LuGaB2O6 (R-3) was studied in PBEsol, where its bulk modulus equals 177 GPa.
Within r2SCAN, Ru4IrNiAl6 (P4mm) is found to have a formation energy of -0.80 eV/atom.
magnesium telluride (MgTe) (Fm-3m) was studied in rev-vdW-DF2, where its volume equals 26.4 Å³/atom. In the lab, MgTe (P63mc) shows a volume of 33.00 Å³/atom (diffraction).
Within PBEsol, InMnGaCl6 (P312) (AFM, alternating (10-11) planes) is found to have a net magnetic moment of 0.00 μB/atom.
CoNi4Ru2Si4 (P3m1) was studied in r2SCAN (remark: doubtful: it includes the strain energy of another functional's geometry), where its formation energy equals -0.33 eV/atom.
Within r2SCAN, HfTiMo2Si8 (P2) is found to have a formation energy of -0.41 eV/atom.
Within HSE06, SrIrIn (Pnma) is found to have a formation energy of -0.39 eV/atom.
Within HSE06, chalcopyrite-type CuPN2 ([001] axis strained uniaxially by -2.4%) is found to have a computed smallest direct gap of 3.757 eV, a median energy of the optical transitions of 10.17 eV, an energy relative to the unstrained cell of 3.611 meV/atom and a uniaxial stress, positive in tension of -4.785 GPa.
Within vdW-DF-cx, Au4CuZnGa2 (P4/mmm) (remark: doubtful: it includes the strain energy of another functional's geometry) is found to have a formation energy of -0.15 eV/atom.
Within PET-MAD-S 1.6+D3(BJ) (machine-learned potential), Sr8SnPbO12 (R-3) is found to have a volume of 15.6 Å³/atom.
tin(II) selenide (SnSe) (P63/mmc) was studied in r2SCAN+rVV10, where its density of states within about 0.2 eV of the Fermi level equals 0.178 states/eV per atom, its mean Fermi velocity equals 6.265 10⁵ m/s, its shear modulus (Hill average) equals 22.56 GPa, its Young's modulus (Hill average) equals 58.85 GPa, its energy relative to the Pnma structure equals 110.2 meV/atom and its Poisson's ratio (Hill average) equals 0.304. Measurements on SnSe (Pnma) find a Poisson's ratio of 0.37 (ultrasonic pulse echo). Measurements on SnSe (α, Pnma) find a shear modulus of 16 GPa and a Young's modulus of 39 GPa.
Within HSE06, PtCd3 (I4/mmm) is found to have a bulk modulus of 104 GPa.